{"formula": "PtPdAg4", "sg": "Pmmm, #47", "xc": "PBEsol", "remark": "without LO-TO splitting", "highest Γ-point phonon frequency [1/cm]": 193}
{"formula": "ordered TaVGe0.5Si0.5", "sg": "P4mm, #99", "xc": "HSE06", "remark": "without LO-TO splitting", "highest Γ-point phonon frequency [1/cm]": 433}
{"formula": "Li2GeF6", "sg": "P-31m", "xc": "r²SCAN", "remark": "without LO-TO splitting", "highest Γ-point phonon frequency [1/cm]": 619}
{"formula": "LaLuNb2O8", "sg": "Cm, #8", "case": "(001) in-plane biaxial strain of +2%", "xc": "r²SCAN", "remark": "without LO-TO splitting", "highest Γ-point phonon frequency [1/cm]": 862}
{"formula": "CV2", "sg": "P-3m1, #164", "case": "[0001] axis strained uniaxially by +2%", "xc": "r²SCAN", "remark": "without LO-TO splitting", "highest Γ-point phonon frequency [1/cm]": 679}
{"formula": "NaBaAs", "sg": "P4/nmm, #129", "xc": "PBEsol", "remark": "without LO-TO splitting", "highest Γ-point phonon frequency [1/cm]": 194}
{"formula": "ScAlN2", "sg": "R3m", "xc": "PBEsol", "remark": "without LO-TO splitting", "highest Γ-point phonon frequency [1/cm]": 763}
{"formula": "Sn4Ge7Si", "sg": "P3m1, #156", "case": "(0001) in-plane biaxial strain of -2%", "xc": "MACE-MPA-0 (machine-learned potential)", "remark": "without LO-TO splitting", "highest Γ-point phonon frequency [1/cm]": 324}
{"formula": "magnesium molybdate (MgMoO4)", "sg": "I4_1/a, #88", "xc": "r²SCAN", "remark": "without LO-TO splitting", "highest Γ-point phonon frequency [1/cm]": 875}
{"formula": "VIr2Zn", "sg": "P4/mmm", "case": "-2% biaxial strain in the (001) plane", "xc": "PET-OMat-S (machine-learned potential)", "remark": "without LO-TO splitting", "highest Γ-point phonon frequency [1/cm]": 272}
{"formula": "WTiRuNi", "sg": "Pmmm, #47", "xc": "PBEsol", "remark": "without LO-TO splitting", "highest Γ-point phonon frequency [1/cm]": 303}
{"formula": "ZrV3C4", "sg": "Pmm2, #25", "xc": "PET-OMat-S (machine-learned potential)", "remark": "doubtful: it relaxed to a cell whose proportions differ from the given one's by over 8%; without LO-TO splitting", "highest Γ-point phonon frequency [1/cm]": 682}
{"formula": "Ba2IrZnN", "sg": "P4/mmm, #123", "case": "+2% axial strain along [110] at fixed cross-section", "xc": "HSE06", "remark": "without LO-TO splitting", "highest Γ-point phonon frequency [1/cm]": 789}
{"formula": "Ag5Si", "sg": "P-62m, #189", "xc": "r²SCAN", "remark": "without LO-TO splitting", "highest Γ-point phonon frequency [1/cm]": 185}
{"formula": "Mg2MoO5", "sg": "Cmcm", "xc": "r²SCAN+D3(BJ)-ATM", "remark": "without LO-TO splitting", "highest Γ-point phonon frequency [1/cm]": 865}
{"formula": "ordered MgAl1.5In0.5O4", "sg": "Cm, #8", "xc": "PBEsol", "remark": "without LO-TO splitting", "highest Γ-point phonon frequency [1/cm]": 765}
{"formula": "antifluorite dimagnesium carbide", "xc": "r²SCAN", "remark": "without LO-TO splitting", "highest Γ-point phonon frequency [1/cm]": 415}
{"formula": "Li2ThBr6", "sg": "P-31m, #162", "xc": "r²SCAN+D3(BJ)", "remark": "without LO-TO splitting", "highest Γ-point phonon frequency [1/cm]": 249}
{"formula": "wurtzite SiGe", "sg": "P63mc", "case": "at 1 GPa", "xc": "PET-MAD-S 1.6 (machine-learned potential)", "remark": "without LO-TO splitting", "highest Γ-point phonon frequency [1/cm]": 419, "experiment": "Si0.5Ge0.5 (diamond-type random alloy, Fd-3m): highest zone-centre phonon = 490 cm⁻¹ (film, 300 K, Raman scattering)"}
{"formula": "CdHg2ZnTe4", "sg": "P-4m2", "case": "+2% biaxial strain in the (110) plane, other dimensions held", "xc": "PET-OMat-S (machine-learned potential)", "remark": "without LO-TO splitting", "highest Γ-point phonon frequency [1/cm]": 156}
{"formula": "ScRuCoIn", "sg": "F-43m, #216", "xc": "HSE06", "remark": "without LO-TO splitting", "highest Γ-point phonon frequency [1/cm]": 240}
{"formula": "TaRu5Si4", "sg": "P4/mmm, #123", "case": "8 GPa", "xc": "PET-MAD-S 1.6 (machine-learned potential)", "remark": "without LO-TO splitting", "highest Γ-point phonon frequency [1/cm]": 455}
{"formula": "ordered Cs0.5Rb0.5NaS", "sg": "P4mm, #99", "xc": "PET-MAD-S 1.6 (machine-learned potential)", "remark": "without LO-TO splitting", "highest Γ-point phonon frequency [1/cm]": 227}
{"formula": "ScMo5", "sg": "C2/m, #12", "case": "6 GPa", "xc": "MACE-MPA-0 (machine-learned potential)", "remark": "without LO-TO splitting", "highest Γ-point phonon frequency [1/cm]": 286}
{"formula": "NaAuF6", "sg": "R-3m", "case": "at 1.5 GPa", "xc": "AM05", "remark": "without LO-TO splitting", "highest Γ-point phonon frequency [1/cm]": 604}
{"formula": "CsCl-type cobalt aluminide", "xc": "MEAM (force field)", "remark": "without LO-TO splitting", "highest Γ-point phonon frequency [1/cm]": 301}
{"formula": "Hf2TiSe3S3", "sg": "P1, #1", "case": "3 GPa", "xc": "r²SCAN+D3(BJ)", "remark": "without LO-TO splitting", "highest Γ-point phonon frequency [1/cm]": 333}
{"formula": "ZrGe2CuN", "sg": "P4/mmm, #123", "xc": "PBEsol", "remark": "without LO-TO splitting", "highest Γ-point phonon frequency [1/cm]": 582}
{"formula": "InGa2P2As", "sg": "I-4m2", "case": "at 2 GPa", "xc": "r²SCAN", "remark": "without LO-TO splitting", "highest Γ-point phonon frequency [1/cm]": 366}
{"formula": "Ca2ScBiO6", "sg": "R-3, #148", "xc": "optPBE-vdW", "remark": "without LO-TO splitting", "highest Γ-point phonon frequency [1/cm]": 643}
{"formula": "AgCd2AlSe4", "sg": "I-4, #82", "case": "2 GPa", "xc": "PBEsol", "remark": "without LO-TO splitting", "highest Γ-point phonon frequency [1/cm]": 361}
{"formula": "Hf2SnSSe5", "sg": "P3m1", "xc": "rVV10", "remark": "without LO-TO splitting", "highest Γ-point phonon frequency [1/cm]": 281}